PET-OMat-S (machine-learned potential) gives In6As2SbP3 (Cm) an isotropic shear modulus μ (Hill approximation) of 18.92 GPa, a VRH-averaged elastic modulus E of 49.81 GPa and a largest normal-mode wavenumber at the simulation cell's Brillouin-zone center of 317.2 cm⁻¹. EAM (force field) gives TiWAl4 (#38) an isotropic shear modulus μ (Hill approximation) of 22.56 GPa and a VRH-averaged elastic modulus E of 61.25 GPa. PBEsol gives ScIn2Al2N5 (#160) an isotropic shear modulus μ (Hill approximation) of 57.92 GPa, a VRH-averaged elastic modulus E of 154.8 GPa, a C11 of 259.2 GPa and a C12 of 109.1 GPa. r2SCAN+D3(BJ)-ATM predicts that GaAlAsP (#24) has an isotropic shear modulus μ (Hill approximation) of 50.54 GPa, a VRH-averaged elastic modulus E of 126.2 GPa, a ν_VRH of 0.249, a theoretical Vickers hardness (Hv, empirical model) of 7.632 GPa, a longitudinal wave speed cL in a polycrystal of 6.193 km s⁻¹ and a vt (polycrystal) of 3.582 km s⁻¹. SevenNet-0 (machine-learned potential) predicts that AlN (#225) has an isotropic shear modulus μ (Hill approximation) of 150.2 GPa, a VRH-averaged elastic modulus E of 380.3 GPa, a C11 of 341.9 GPa, a C12 of 235.0 GPa, a C44 of 290.5 GPa and a ν_VRH of 0.266. Experimentally, AlN (P63mc) has a shear modulus of 130 GPa (polycrystal, ultrasonic) and a Young's modulus of 350 GPa (typical value). Experimentally, AlN (wurtzite, P63mc) has a Poisson's ratio of 0.239. PET-OMat-S (machine-learned potential) gives Y2STe2 (#38) an isotropic shear modulus μ (Hill approximation) of 16.31 GPa, a VRH-averaged elastic modulus E of 43.85 GPa, a ν_VRH of 0.345, a longitudinal wave speed cL in a polycrystal of 3.905 km s⁻¹, a vt (polycrystal) of 1.901 km s⁻¹ and a θD^el of 195.8 K. MACE-MPA-0+D3(BJ) (machine-learned potential) gives CdZn2In2O6 (#160) an isotropic shear modulus μ (Hill approximation) of 33.72 GPa, a VRH-averaged elastic modulus E of 93.11 GPa, a C11 of 189.5 GPa, a C12 of 126.5 GPa, a C13 of 86.90 GPa and a C33 of 193.6 GPa. EAM (force field) predicts that FePtNi2 (#74) has an isotropic shear modulus μ (Hill approximation) of 59.74 GPa, a VRH-averaged elastic modulus E of 162.2 GPa, a ν_VRH of 0.357, a longitudinal wave speed cL in a polycrystal of 4.524 km s⁻¹, a vt (polycrystal) of 2.132 km s⁻¹ and a θD^el of 315.3 K. PBEsol predicts that LuScY2O6 (#8) has an isotropic shear modulus μ (Hill approximation) of 34.67 GPa, a VRH-averaged elastic modulus E of 95.50 GPa, a largest normal-mode wavenumber at the simulation cell's Brillouin-zone center of 644.9 cm⁻¹, a ν_VRH of 0.377, a longitudinal wave speed cL in a polycrystal of 5.449 km s⁻¹ and a vt (polycrystal) of 2.421 km s⁻¹. EAM (force field) gives Fe3Cu3Al2 (#166) an isotropic shear modulus μ (Hill approximation) of 50.56 GPa, a VRH-averaged elastic modulus E of 134.2 GPa, a C11 of 217.2 GPa, a C12 of 96.30 GPa, a C13 of 76.32 GPa and a C33 of 228.2 GPa. MACE-MPA-0 (machine-learned potential) predicts that Co4Pt3Pd (Pmmm) has an isotropic shear modulus μ (Hill approximation) of 104.7 GPa, a VRH-averaged elastic modulus E of 270.9 GPa and a ν_VRH of 0.293. PBE gives SnGe3S2Te2 (Pm) an isotropic shear modulus μ (Hill approximation) of 16.67 GPa, a VRH-averaged elastic modulus E of 39.75 GPa, a largest normal-mode wavenumber at the simulation cell's Brillouin-zone center of 282.3 cm⁻¹, a ν_VRH of 0.192, a longitudinal wave speed cL in a polycrystal of 2.900 km s⁻¹ and a vt (polycrystal) of 1.790 km s⁻¹. PBE gives LiPbOI (#12) an isotropic shear modulus μ (Hill approximation) of 8.08 GPa, a VRH-averaged elastic modulus E of 20.94 GPa, a ν_VRH of 0.296, a longitudinal wave speed cL in a polycrystal of 2.224 km s⁻¹ and a vt (polycrystal) of 1.197 km s⁻¹. PET-OMAD-S (machine-learned potential) gives TaNb3C2N2 (#139) an isotropic shear modulus μ (Hill approximation) of 156.6 GPa, a VRH-averaged elastic modulus E of 401.1 GPa, a largest normal-mode wavenumber at the simulation cell's Brillouin-zone center of 598.4 cm⁻¹, a mixing enthalpy with respect to P4/mmm Nb2CN and P4/mmm Ta2CN of 0.783 meV/atom, a ν_VRH of 0.280 and a longitudinal wave speed cL in a polycrystal of 7.201 km s⁻¹. PET-MAD-S 1.6+D3(BJ) (machine-learned potential) gives Ti2Si3C5 (#160) an isotropic shear modulus μ (Hill approximation) of 108.4 GPa, a VRH-averaged elastic modulus E of 272.9 GPa, a C11 of 374.9 GPa, a C12 of 98.49 GPa, a C13 of 89.37 GPa and a C33 of 392.5 GPa. PET-OMat-S (machine-learned potential) gives Cs3K3ZnSe4 (#186) an isotropic shear modulus μ (Hill approximation) of 6.78 GPa, a VRH-averaged elastic modulus E of 17.77 GPa, a C11 of 27.96 GPa, a C12 of 13.53 GPa, a C13 of 10.68 GPa and a C33 of 19.23 GPa.